DFT results

- HfFeAl5 in P4/mmm, at 2.5 GPa: PET-OMAD-S (machine-learned potential) average volume per atom 15.4 Å³ per atom
- delta-AuSn in P6_3/mmc: MVS calculated bandgap 0.00 eV; vs experiment: band gap = 0 eV (B8_1, a metal, no gap)
- FeNi2B in Pnma: PBEsol+SOC net spin moment 0.68 μ_B/atom
- Ge1 Mn2 in P6_3/mmc, +1.5% biaxial strain in the (0001) plane: PBEsol (0001) out-of-plane strain -0.351 %
- Al1 Cr2 In1 O8 in P-3m1, on the lattice of ScInCr2O8: PBEsol single-crystal elastic constant C33 21.24 GPa, single-crystal elastic constant C44 7.39 GPa, polycrystalline Poisson's ratio ν (Hill average) 0.233
- GaSe2 in P1, +0.8% uniaxial strain along [100]: TASK electron effective mass m* 0.30 m_0
- Cs3 Ga1 O6 Tl2 in C2/m, -0.75% biaxial strain in the (010) plane: r2SCAN E_strain 0.854 meV per atom, mean biaxial stress (tension positive) -0.944 GPa
- Ag5 Au1 Cu2 in Amm2: EAM (force field) (remark: doubtful: it relaxed to a cell whose proportions differ from the given one's by over 8%) Hill shear modulus 34.73 GPa, Young's modulus (Voigt–Reuss–Hill average) 94.83 GPa, maximum phonon frequency at Γ (simulation cell) 193.6 cm⁻¹, energy relative to the ordered Pmm2 structure 7.049 meV per atom, polycrystalline Poisson's ratio ν (Hill average) 0.365, vL (polycrystal) 3.816 km/s
- orthorhombic In2W3O12, +1.5% biaxial strain in the (001) plane: PET-OMAD-S (machine-learned potential) E_strain 1.477 meV per atom, mean biaxial stress (tension positive) 0.848 GPa
- MgNi2O3 in Cmmm: optB88-vdW (remark: doubtful: it includes the strain energy of another functional's geometry) ΔEf -1.41 eV atom⁻¹
- C10H18Br2N4S2Sn in P-1, at 2 GPa: r2SCAN+D3(BJ) unit cell dimension a 6.608 angstrom, lattice constant b 6.990 angstrom, lattice constant c 8.422 angstrom, D_calc 2.433 g/cm3, average nearest-neighbor distance 1.212 angstrom, distance from carbon to the closest atom in its first coordination shell 1.071 angstrom; vs experiment: C10H18Br2N4S2Sn (P-1): a = 8.641, b = 7.236, c = 7.337 Å (293 K, X-ray diffraction, on the paper's own axes)
- Ga1 O1 Y3 in Pm-3m: sX-LDA calculated bandgap 0.00 eV
- Al1 F7 Mn1 Tl2 in Imma: PBE+U unit cell dimension a 7.836 angstrom, lattice constant b 10.76 angstrom, lattice constant c 8.302 angstrom
- MgCu2Zn3O6 in P31m: MN15-L calculated bandgap 0.00 eV
- Mo1 Pt2 Se8 V1 in P2/m: rVV10 ΔEf -0.33 eV atom⁻¹
- Cd1 Te2 Zn1 in R3m: vdW-DF-cx+U average volume per atom 31.1 Å³ per atom
- Ag4 Al6 Ir1 Ni1 in P4mm: SevenNet-l3i5 (machine-learned potential) Hill shear modulus 16.44 GPa, Young's modulus (Voigt–Reuss–Hill average) 46.97 GPa, single-crystal elastic constant C11 152.6 GPa, single-crystal elastic constant C12 120.4 GPa, single-crystal elastic constant C13 89.02 GPa, single-crystal elastic constant C33 113.5 GPa
- Ag1 Au1 Cs6 S2 in P-6m2: HSE06 calculated minimum direct band gap 2.348 eV
- Cl1 H1 Na2 in P4/mmm: MS0 50th-percentile optical transition energy 8.478 eV
- Ge1 Rh2 Si1 Sr2 in P4mm, -1% biaxial strain in the (001) plane: LDA DOS near EF (about ±0.2 eV) 0.525 states/eV per atom
- B7 N4 P3 in I-4m2: GFN1-xTB (tight binding) lowest zone-centre optic mode frequency (negative when imaginary) 174.8 cm⁻¹
- alpha-Ti3C2Si, at 1.5 GPa: PBEsol calculated bandgap 0.00 eV; vs experiment: Ti3C2Si (P63/mmc) at ambient pressure: band gap = 0 eV (a metal, no gap)
- Fe3 Si2 W1 in P4/mmm, at 6 GPa: vdW-DF2 DOS near EF (about ±0.2 eV) 0.464 states/eV per atom
- C22H14N2 in P21/c, at 1 GPa: DD-RSH-CAM calculated minimum direct band gap 3.549 eV